Task: estimate the PBEsol result for AlRuGa [Cmcm, orthorhombic] (lattice parameters set to MgRuGa values).
Answer: Drude plasma energy (mean over directions) 1.857 eV and resistivity times mean free path, ρλ (mean over directions) 58.26 10⁻¹⁶ Ω m²

Task: estimate the r²SCAN result for Nb2Rh2In [I4/mmm, tetragonal].
Answer: volume 16.9 Å³ per atom

Q: What does TM give for W2P [I4/mcm, tetragonal]?
A: The volume is 14.0 Å³ per atom.

When unstrained PbTe (rock salt, Fm-3m) is measured, the highest zone-centre phonon is 18 cm⁻¹ (5 K, optical spectroscopy).
Task: estimate the PBEsol result for rocksalt PbTe (uniaxial strain ∥ [110]: +0.75%) (remark: without LO-TO splitting).
Answer: highest zone-center phonon frequency 45 cm⁻¹

Q: What does optB88-vdW give for V4GaC2As [P-6m2]?
A: The formation energy is -0.56 eV per atom.

Task: estimate the MACE-MPA-0 (machine-learned potential) result for Sc2ZnSnO6 [R3, rhombohedral] (uniaxial strain ∥ [0001]: +2%).
Answer: energy relative to the unstrained cell 2.447 meV/atom and uniaxial stress, positive in tension 3.186 GPa

Task: estimate the MACE-MPA-0 (machine-learned potential) result for SrZn2Al2 [P4/mmm].
Answer: volume 20.9 Å³ per atom

Q: What does optB88-vdW give for Pb2NiN2 [Fmmm]?
A: The net magnetic moment is 0.00 μB per atom.

Task: estimate the PET-OMat-S (machine-learned potential) result for TaRh [Pnma] (remark: without LO-TO splitting).
Answer: highest zone-center phonon frequency 209 cm⁻¹

Task: estimate the PBEsol result for Ca3AsClBr2 [P4/mmm, tetragonal] (remark: without LO-TO splitting).
Answer: highest zone-center phonon frequency 222 cm⁻¹

Q: What does MACE-MPA-0 (machine-learned potential) give for ScZrZn6 [P-6m2]?
A: The elastic constant C44 is 42.73 GPa and the Poisson's ratio (Hill average) is 0.330.

Q: What does r²SCAN give for Sc2Co2RuIr [C2/m, monoclinic]?
A: The density is 9.140 g/cm³, the mean distance to the nearest neighbour is 2.590 Å, the lattice constant a is 8.721 Å, the lattice constant b is 4.847 Å, the lattice constant c is 5.418 Å and the β of the conventional cell is 127.4 °.